Task: estimate the HSE06 hybrid DFT result for Mg2O8Si3 in C2/m.
Answer: lattice parameter along the a axis 10.01 Å, b 5.421 Å, cell parameter along the c axis 4.576 Å, theoretical density 3.705 g/cc, nearest-neighbor distance averaged over all atoms 1.796 Å and interaxial angle β in the conventional cell 109.6 degrees

Task: estimate the r2SCAN meta-GGA result for Mg6Sn2Sr in P4/mmm.
Answer: lattice parameter along the a axis 4.602 Å and cell parameter along the c axis 10.96 Å

Q: What does HSE06 hybrid DFT give for Sc3InAl4N8 in Pm?
A: The lattice parameter along the a axis is 7.739 Å, the b is 3.297 Å and the cell parameter along the c axis is 7.777 Å.

Task: estimate the HSE06 hybrid DFT result for Ge substituting for Bi in Al2BaBi2O7 in R32 (1 out of 8).
Answer: lattice parameter along the a axis 5.504 Å, cell parameter along the c axis 24.28 Å, avg. dopant–NN distance (3 neighbors) 1.768 Å and per-atom volume change ΔV/V0 -0.707 %

Q: What does r2SCAN meta-GGA give for Bi substituting for Hf (site 1 of 3) in a sheet of Hf3ZrSeTe7 (1 in 12)?
A: The lattice parameter along the a axis is 4.008 Å, the b is 13.88 Å, the vertical height h between the lowest and highest atoms is 3.659 Å, the avg. dopant–NN distance (6 neighbors) is 3.048 Å and the areal strain based on area per atom is 1.034 %.

Task: estimate the r2SCAN meta-GGA result for HfZrAs2S2 in Imm2.
Answer: lattice parameter along the a axis 3.626 Å, b 5.096 Å, cell parameter along the c axis 12.43 Å, theoretical density 6.996 g/cc, nearest-neighbor distance averaged over all atoms 2.530 Å and minimum interatomic distance 2.412 Å

Q: What does r2SCAN meta-GGA give for ordered Ge0.6Si0.4 in C2/c?
A: The lattice parameter along the a axis is 5.574 Å, the b is 27.83 Å and the cell parameter along the c axis is 3.938 Å.

Q: What does r2SCAN meta-GGA give for Al3Ca2Pt4Si in P-4m2?
A: The lattice parameter along the a axis is 4.165 Å and the cell parameter along the c axis is 10.48 Å.

Task: estimate the r2SCAN meta-GGA result for AgAl5Cu2 in Cm.
Answer: lattice parameter along the a axis 8.950 Å, b 2.846 Å and cell parameter along the c axis 9.426 Å

Q: What does GGA-PBEsol give for CaCo4La in F-43m?
A: The lattice parameter along the a axis is 7.105 Å.

Task: estimate the r2SCAN meta-GGA result for Au substituting for Ag in alpha-AgGaO2 (1 out of 7).
Answer: lattice parameter along the a axis 2.986 Å, cell parameter along the c axis 18.62 Å, avg. dopant–NN distance (2 neighbors) 2.043 Å and per-atom volume change ΔV/V0 0.112 %

Task: estimate the r2SCAN meta-GGA result for Lu substituting for In (site 1 of 2) in bixbyite In2O3 in Ia-3 (1 in 16).
Answer: lattice parameter along the a axis 10.18 Å, avg. dopant–NN distance (6 neighbors) 2.220 Å and per-atom volume change ΔV/V0 0.504 %

Q: What does GGA-PBEsol give for Al6Cu in C2/m?
A: The lattice parameter along the a axis is 4.916 Å, the b is 2.816 Å, the cell parameter along the c axis is 15.64 Å, the theoretical density is 3.477 g/cc, the nearest-neighbor distance averaged over all atoms is 2.709 Å and the mean Cu–neighbor distance (12 nearest neighbors) is 2.697 Å.

Task: estimate the r2SCAN meta-GGA result for CN5Nb6 in P-6m2.
Answer: lattice parameter along the a axis 2.970 Å and cell parameter along the c axis 17.22 Å

Q: What does r2SCAN meta-GGA give for Ag substituting for Cd (site 3 of 4) in Cd4MgTe6Zn in P3m1 (1 out of 12)?
A: The lattice parameter along the a axis is 4.543 Å, the cell parameter along the c axis is 22.60 Å, the avg. dopant–NN distance (4 neighbors) is 2.769 Å and the per-atom volume change ΔV/V0 is -0.700 %.

Q: What does r2SCAN meta-GGA give for Al substituting for In in tetragonal AgInS2 (1 out of 8)?
A: The lattice parameter along the a axis is 5.877 Å, the cell parameter along the c axis is 11.19 Å, the avg. dopant–NN distance (4 neighbors) is 2.273 Å and the per-atom volume change ΔV/V0 is -1.841 %.

Task: estimate the HSE06 hybrid DFT result for Cl6Fr2Ni in Fm-3m.
Answer: lattice parameter along the a axis 10.57 Å, theoretical density 4.034 g/cc, nearest-neighbor distance averaged over all atoms 2.564 Å and minimum interatomic distance 2.222 Å

Q: What does r2SCAN meta-GGA give for Ba2O6RuTa in P4/mmm?
A: The lattice parameter along the a axis is 5.756 Å and the cell parameter along the c axis is 4.044 Å.

Q: What does r2SCAN meta-GGA give for Mo substituting for Si in FeSi2 in P4/mmm (1 out of 16)?
A: The lattice parameter along the a axis is 2.671 Å, the cell parameter along the c axis is 5.222 Å, the avg. dopant–NN distance (5 neighbors) is 2.538 Å and the per-atom volume change ΔV/V0 is 1.554 %.

Task: estimate the r2SCAN meta-GGA result for HfNi6Si6 in P6/mmm.
Answer: lattice parameter along the a axis 4.900 Å, cell parameter along the c axis 7.513 Å, theoretical density 7.431 g/cc, nearest-neighbor distance averaged over all atoms 2.367 Å and minimum interatomic distance 2.343 Å

Q: What does r2SCAN meta-GGA give for Al substituting for Zn (site 1 of 2) in Cd4MgTe7Zn2 in Imm2 (1 out of 4)?
A: The lattice parameter along the a axis is 4.566 Å, the b is 4.571 Å, the cell parameter along the c axis is 44.89 Å, the avg. dopant–NN distance (4 neighbors) is 2.701 Å and the per-atom volume change ΔV/V0 is 1.273 %.

Task: estimate the GGA-PBEsol result for Ge2Pt2Sm in P4/nmm.
Answer: lattice parameter along the a axis 4.319 Å, cell parameter along the c axis 10.01 Å, theoretical density 12.20 g/cc, nearest-neighbor distance averaged over all atoms 2.636 Å and minimum interatomic distance 2.443 Å

Task: estimate the r2SCAN meta-GGA result for Ga substituting for Pb (next to 4 S and 2 Se) in PbSSeSn in P2/m (1 out of 8) (remark: doubtful: the cells may differ in a second way, such as a distortion that only some of them made, so their differences needn't come from the stated change).
Answer: lattice parameter along the a axis 7.298 Å, b 4.233 Å, cell parameter along the c axis 7.382 Å, avg. dopant–NN distance (6 neighbors) 3.038 Å and per-atom volume change ΔV/V0 -0.457 %

Q: What does r2SCAN meta-GGA give for NaInSe2 in R-3m?
A: The lattice parameter along the a axis is 3.996 Å and the cell parameter along the c axis is 20.85 Å.
In the lab, it shows a = 3.972, c = 20.89 Å (powder, X-ray diffraction).